Simulation summary

[DD-r2SCANH] ordered MgBr0.5I1.5 in Pm, uniaxial strain ∥ [010]: -1.5%: computed band gap = 5.7 eV
[PET-OMat-S (machine-learned potential)] LaAg3Zn in Cm (remark: without LO-TO splitting): top optical phonon = 198 cm-1
[r2SCAN] Cs2NaInCl6 in Fm-3m: mean lattice thermal conductivity at 300 K = 0.568 W/(m K), mean lattice thermal conductivity at 300 K with a single isotope of each element = 0.569 W/(m K); vs observed: thermal conductivity = 0.43 W/(m K) (single crystal, 295 K, frequency-domain thermoreflectance)
[r2SCAN] K3AlP2 in Ibam, biaxial ε∥ = +0.8%, (001) plane: volume = 29 Å³/atom; vs observed: unstrained K3AlP2 (P-1): volume = 29.67 Å³/atom (diffraction)